DFT results

KVSe2 (space group R3m) / PET-OMat-S (machine-learned potential) / formation energy -0.9 eV per atom
ZrTi3NbN5 (space group I4mm) / DFT (r2SCAN) / volume 10 Å³ per atom
Rb2KFe2O4 (space group Cmcm) / PBE+U / net magnetic moment 0.1 μB per atom
Cd2ZnS2Se (space group P3m1), +2.25% shear strain between [0001] and [1-100] / PET-OMat-S (machine-learned potential) / energy relative to the unstrained cell 0.694 meV/atom / shear stress 0.393 GPa
PdIr2GeSi2 (space group P4mm), at 4 GPa / DFT (PBEsol) / volume 14 Å³ per atom
ErCrB4 (space group Pbam) / DFT (PBE) / lattice constant a 5.908 Å / lattice constant b 11.41 Å / lattice constant c 3.417 Å [measured: a = 5.906, b = 11.41, c = 3.436 Å (polycrystal, powder X-ray diffraction, on the paper's own axes)]
InGaAl2N4 (space group P3m1), +3% uniaxial strain along [0001], other dimensions held / PET-MAD-S 1.6 (machine-learned potential) / energy relative to the unstrained cell 12.21 meV/atom / uniaxial stress, positive in tension 10.78 GPa
Ga5P3As2 (space group Imm2) / DFT (PBE) / mean electron effective mass 0.08 electron masses
Ni3Fe (space group Pmmn) / PW91 / net magnetic moment 1.1 μB per atom [measured: Fe0.25Ni0.75 (Pm-3m): saturation moment per atom 1.22 μB (single crystal, 300 K, atomically ordered, volume magnetization)]
CHfSiO6 (space group P1), +3% biaxial strain in the (100) plane, other dimensions held / PET-OMat-S+D3(BJ) (machine-learned potential) / energy relative to the unstrained cell 17.36 meV/atom / mean in-plane stress, positive in tension 7.262 GPa
PbSe (space group Cmcm) / rev-vdW-DF2 / formation energy -0.5 eV per atom [measured: PbSe (Fm-3m): formation enthalpy -99.26 kJ/mol (powder, oxide-melt solution calorimetry)]
WTi3Si2Ge2 (space group Pmm2) / DFT (r2SCAN) / lattice constant a 3.042 Å / lattice constant b 8.176 Å / lattice constant c 4.937 Å / density 7.152 g/cm³ / mean distance to the nearest neighbour 2.635 Å
Sn3PbS2Se2, sheet / DFT (PBE) (remark: doubtful) / electron affinity 3.3 eV
GeSb2STe3 (space group Imm2) / SevenNet-0 (machine-learned potential) / lowest optical phonon at the zone centre (negative if imaginary) -128.0 cm⁻¹
Al3SbAs2 (space group P3m1) / DFT-LDA (remark: doubtful: it includes the strain energy of another functional's geometry) / formation energy -0.3 eV per atom
Mg2Zn2TeSe3 (space group R3m) / DFT (PBEsol) / lowest optical phonon at the zone centre (negative if imaginary) 31.79 cm⁻¹
TaAs (space group P63/mmc) / DFT (PBEsol) / volume 17 Å³ per atom
wurtzite AlAs (space group P63mc), on the lattice of GaAs / DFT (PBE) / elastic constant C33 138.4 GPa / elastic constant C44 31.72 GPa / Poisson's ratio (Hill average) 0.253 / longitudinal speed of sound in a polycrystal 5.716 km/s / transverse speed of sound in a polycrystal 3.288 km/s / elastic Debye temperature 378.4 K [measured: unstrained AlAs (F-43m): longitudinal speed of sound 5.7 km/s (approximate, derived from GaAs/AlAs superlattice line frequencies with elastic model, along growth axis, Raman folded acoustic phonons); unstrained AlAs (cubic, F-43m): Debye temperature 417 K (300 K); unstrained AlAs (zincblende, F-43m): Poisson's ratio 0.3]
TaTe2, sheet / DFT (PBE) / density of states within about 0.2 eV of the Fermi level 0.715 states/eV per atom
PbMoS2Se2 (space group Cm) / rev-vdW-DF2 / density of states within about 0.2 eV of the Fermi level 0.434 states/eV per atom
BaSrZrTiO6 (space group Pmm2), +4.5% biaxial strain in the (001) plane / DFT (r2SCAN) / hole mass (harmonic mean over directions) 1.493 m_e / energy relative to the unstrained cell 50.84 meV/atom / mean in-plane stress, positive in tension 12.27 GPa
1T-VTe2, +3% uniaxial strain along [0001] / DFT-LDA / volume 24 Å³ per atom [measured: unstrained VTe2 (C2/m): volume 24.47 Å³/atom (diffraction)]
VOSe (space group Pmn21) / DFT (PBEsol) / net magnetic moment 0.4 μB per atom
MnI2 (space group P-3m1), at 8 GPa / rev-vdW-DF2 (remark: not the ground state) / change in volume -18.95 %